LaFeNb2O7Cl (P4/mmm): calculated and measured properties

### Lattice constant a
| source | value | notes |
|---|---|---|
| DFT-r2SCAN | 3.865 Å | calculated |
| measured | 3.879 Å | powder X-ray diffraction |

### Lattice constant c
| source | value | notes |
|---|---|---|
| DFT-r2SCAN | 11.92 Å | calculated |
| measured | 11.861 Å | powder X-ray diffraction |